compound & symmetry & case & functional & remark & result & measured \\
\hline
hexagonal Sn$_2$W & P6$_2$22 & (0001) slab, film 12.5 angstroms in thickness & DFT-r2SCAN & - & work function 4.17 eV & - \\
rhombohedral Mg$_2$AsI & R3m & (11$\bar{2}$0) slab, film 8.9 angstroms in thickness & PBE+D3 & - & ionization potential 5.12 eV & - \\
monoclinic gallia & - & (1 0 0) slab, film 11.9 angstroms in thickness & DFT-r2SCAN & - & computed smallest direct gap 2.875 eV & bulk Ga2O3 (β, C2/m): smallest direct gap = 4.9 eV (ARPES) \\
ilmenite lithium metaniobate & - & - & MACE-MPA-0 (machine-learned potential) & - & volume 11.7 Å³ per atom & volume = 11.26 Å³/atom (diffraction) \\
trigonal PtSnSSe$_3$ & P3m1 & $\mathrm{Pt_{Se}}^{×}$ (site 3 of 3), 24-atom simulation cell & DFT-r2SCAN & - & density of states within about 0.4 eV of the Fermi level 0.105 states/eV per atom & - \\
YSc4N5 & C2/m & Sn substituting for Sc (site 2 of 2), 1 in 12 & DFT (LDA) & - & computed gap between filled and empty levels 0.000 eV & - \\
rhombohedral Pt$_2$CsSe$_3$ & R$\bar{3}$m & - & DFT (LDA) & - & lattice constant a 7.395 Å; lattice constant c 20.49 Å & - \\
rhombohedral Ti$_2$NiCoO$_6$ & R3 & - & DFT-r2SCAN & not the ground state; doubtful: it includes the strain energy of another functional's geometry & formation energy -2.47 eV per atom & - \\